Ba2TiO4 in Fddd | an optimally tuned hybrid with spin-orbit coupling | calculated band gap E_g: 6.0 eV
hexagonal O₇P₂Si in P6₃/m, no. 176 | DD-r²SCANH | calculated band gap E_g: 10.9 eV
orthorhombic CoLiO₄P in Pnma, no. 62 | r²SCAN+U | calculated band gap E_g: 3.4 eV; vs experimental value: optical gap = 4.6 eV (powder, main absorption edge in diffuse reflectance)
monoclinic AgS₂Sb in Cc, no. 9 | DFT (r2SCAN) | calculated band gap E_g: 0.5 eV; vs experimental value: band gap = 1.72 eV (miargyrite, monoclinic, powder, diffuse reflectance spectroscopy)
cubic PaS₃Tl in Pm3̄m, no. 221 | hybrid DFT (HSE06) | calculated band gap E_g: 2.2 eV
Zr5CuSb3 in P63/mcm | r²SCAN+rVV10 | calculated band gap E_g: 0.0 eV
trigonal MnSb₂Ti in P3̄m1, no. 164 | DFT-PBE | calculated band gap E_g: 0.0 eV
cubic CaCl₃Cs | hybrid DFT (HSE06) | calculated band gap E_g: 6.9 eV
tetragonal GaLi₄NaS₄ in I4̄, no. 82 | HSEsol | calculated band gap E_g: 3.9 eV
NaScSe2 in R-3m | hybrid DFT (HSE06) | calculated band gap E_g: 2.2 eV
triclinic Li₂MoNiO₄ in P1̄, no. 2 | r²SCAN+U | calculated band gap E_g: 1.6 eV
cubic MnO₂ in Pa3̄, no. 205 | r²SCAN+U | calculated band gap E_g: 2.2 eV; vs experimental value: MnO2 (β, P42/mnm): band gap = 0.26 eV